First-principles data

| Formula | Space group | Case | Theory | Remark | Result | experiment |
|---|---|---|---|---|---|---|
| Li2F | P-3m1 | - | r²SCAN | - | bulk resistivity at room temperature 7.7 μΩ·cm | - |
| ilmenite-type zinc metasilicate | - | - | PET-OMAD-S (machine-learned potential) | - | Voigt–Reuss–Hill shear modulus 69.87 GPa; Hill-averaged Young's modulus 187.8 GPa; elastic tensor component C11 421.1 GPa; elastic tensor component C12 158.9 GPa; elastic tensor component C13 96.36 GPa; elastic tensor component C33 303.5 GPa | - |
| half-Heusler TiNiSi | - | - | PET-OMat-S (machine-learned potential) | - | Voigt–Reuss–Hill shear modulus 90.33 GPa; Hill-averaged Young's modulus 222.8 GPa; elastic tensor component C11 256.9 GPa; elastic tensor component C12 80.47 GPa; elastic tensor component C44 91.76 GPa; Poisson's ratio (Voigt–Reuss–Hill average) 0.233 | - |
| L10 PdPt | - | - | PBEsol | doubtful | mixing enthalpy (reference states: Pd and Pt, both in space group Fm3̄m) -32.80 meV per atom | - |
| tetragonal barium dioxide | - | pressurized to 10 GPa | HSE06@PBE | - | computed smallest direct gap 3.849 eV | - |
| rock-salt BaS | Fm-3m | - | PBE | - | Voigt–Reuss–Hill shear modulus 24.48 GPa; Hill-averaged Young's modulus 61.47 GPa; elastic tensor component C11 90.40 GPa; elastic tensor component C12 17.62 GPa; elastic tensor component C44 18.69 GPa | - |
| InAlP₂ | No. 156 | +1.6% equibiaxial strain in (0001) | GLLB-SC | - | electron effective mass m* 0.23 m_0 | - |
| carobbiite (potassium fluoride) | - | - | PBEsol | - | D_calc 2.579 g cm⁻³; avg. NN distance rNN 2.655 Å; lattice constant a 5.309 Å; ⟨d⟩ from the F site to its 6 NNs 2.655 Å | density 2.5 g/cm³ (given as relative density), a = 5.35 Å (experimental value quoted from Bührer) |